{"formula": "PtCoFe6(110) surface", "sg": "Pm-3", "xc": "r²SCAN", "surface energy [J/m²]": 2.32}
{"formula": "NbMnSi", "sg": "Pnma", "case": "(210) surface", "xc": "r²SCAN", "surface energy [J/m²]": 2.19}
{"formula": "Au3YP2", "sg": "C2/m", "xc": "r²SCAN", "density [g/cm³]": 9.85, "energy above competing phases [meV/atom]": 59, "cohesive energy [eV/atom]": 4.14, "states at Fermi level [per eV per atom]": 0.14}
{"formula": "BaAlO4", "sg": "P-1", "xc": "r²SCAN", "remark": "the magnetic order is undecided", "magnetic moment [μB per atom]": 0.08}
{"formula": "Rb4Ge3Si", "sg": "P-43n", "xc": "r²SCAN", "volume [Å³ per atom]": 36.0}
{"formula": "TaIrO5", "sg": "P21/c", "xc": "r2SCAN+rVV10", "volume [Å³ per atom]": 11.3}
{"formula": "Tc2Mo3Ba5O15", "sg": "R-3m", "xc": "r²SCAN", "shear modulus [GPa]": 91, "Young's modulus [GPa]": 235}
{"formula": "Pd13Co2Ti5(100) surface", "sg": "C2/m", "xc": "r²SCAN", "surface energy [J/m²]": 1.83}
{"formula": "YV5Co3", "sg": "R-3m", "xc": "r²SCAN", "formation energy [eV per atom]": 0.12}
{"formula": "CrPoI", "sg": "P21/m", "xc": "HSE", "calculated band gap [eV]": 1.20}
{"formula": "In2AuAgTe4", "sg": "P-42m", "xc": "r²SCAN", "formation energy [eV per atom]": -0.34}
{"formula": "MnTiGe2", "sg": "Pbam", "xc": "r²SCAN", "largest atomic moment [μB]": 2.67, "magnetisation [T]": 0.00, "size of the spin polarisation at Fermi level [%]": 0.00, "lead of parallel spins over the best other order [meV per magnetic atom]": -30}
{"formula": "MoGaO2", "sg": "P21/m", "xc": "r²SCAN", "largest atomic moment [μB]": 0.44, "magnetisation [T]": 0.00, "size of the spin polarisation at Fermi level [%]": 0.00, "lead of parallel spins over the best other order [meV per magnetic atom]": -38}
{"formula": "Ti5Mn2Pd3", "sg": "R-3m", "xc": "r²SCAN", "largest atomic moment [μB]": 2.78, "magnetisation [T]": 0.03, "size of the spin polarisation at Fermi level [%]": 42, "lead of parallel spins over the best other order [meV per magnetic atom]": 25}
{"formula": "CoErO3", "sg": "Pnma", "xc": "r2SCAN+rVV10", "volume [Å³ per atom]": 9.9, "measured": "volume 10.20 Å³/atom (diffraction)"}
{"formula": "Zn2OTe", "sg": "P1", "xc": "r2SCAN+rVV10", "magnetic moment [μB per atom]": 0.00}
{"formula": "P4S10", "sg": "R3c", "xc": "r2SCAN+rVV10", "formation energy [eV per atom]": -0.19, "measured": "P4S10 (P-1): formation enthalpy -308.9 kJ/mol (298 K)"}
{"formula": "TaNbO4F2", "sg": "P1", "xc": "r²SCAN", "density [g/cm³]": 5.30, "cohesive energy [eV/atom]": 6.59}
{"formula": "Fe2NiO4", "sg": "C2/m", "xc": "r2SCANh", "calculated least direct gap [eV]": 2.76, "density [g/cm³]": 5.39, "energy above competing phases [meV/atom]": 20, "measured": "Fe2NiO4 (spinel, Fd-3m): density 5.38 g/cm³ (298 K)"}
{"formula": "La3Li3As4", "sg": "I-43d", "xc": "r²SCAN", "formation energy [eV per atom]": -1.17}
{"formula": "SnBeAsP(22-1) surface", "sg": "Cc", "xc": "r²SCAN", "remark": "may be polar", "surface energy [J/m²]": 1.02}
{"formula": "InZn2N", "sg": "P3", "xc": "r²SCAN", "formation energy [eV per atom]": 0.01}
{"formula": "Hg2Cu2O5", "sg": "P42/m", "xc": "r2SCAN+rVV10", "volume [Å³ per atom]": 12.5}
{"formula": "TiIn6Cu7O14", "sg": "R-3", "xc": "r²SCAN", "shear modulus [GPa]": 37, "Young's modulus [GPa]": 101}
{"formula": "Zr5B3", "sg": "R-3m", "xc": "r²SCAN", "density [g/cm³]": 6.24, "energy above competing phases [meV/atom]": 39, "cohesive energy [eV/atom]": 6.44, "states at Fermi level [per eV per atom]": 0.44}
{"formula": "SrO", "sg": "P63/mmc", "case": "no spin", "xc": "r²SCAN", "volume [Å³ per atom]": 20.3, "measured": "SrO (Fm-3m): volume 17.18 Å³/atom (diffraction)"}
{"formula": "Nb3N", "sg": "C2/m", "xc": "r²SCAN", "shear modulus [GPa]": 88, "Young's modulus [GPa]": 232}
{"formula": "Sr5CoP4", "sg": "P1", "xc": "r²SCAN", "density [g/cm³]": 3.53, "energy above competing phases [meV/atom]": 56, "cohesive energy [eV/atom]": 3.82, "states at Fermi level [per eV per atom]": 0.12}
{"formula": "TiSiOF6", "sg": "P1", "xc": "r2SCAN+rVV10", "calculated least direct gap [eV]": 4.01}
{"formula": "Cr6CN3", "sg": "R3", "xc": "r²SCAN", "density [g/cm³]": 6.27, "energy above competing phases [meV/atom]": 189, "cohesive energy [eV/atom]": 4.62, "states at Fermi level [per eV per atom]": 0.42}
{"formula": "Sr3Sn2S7", "sg": "Pbam", "case": "(100) surface", "xc": "r2SCAN+rVV10", "surface energy [J/m²]": 0.59}
{"formula": "Fe3O4", "sg": "I41/amd", "xc": "r2SCAN+U", "bulk modulus [GPa]": 177, "measured": "Fe3O4 (magnetite, Fd-3m): bulk modulus 186 GPa (single crystal, isothermal, K' = 4, single-crystal XRD)"}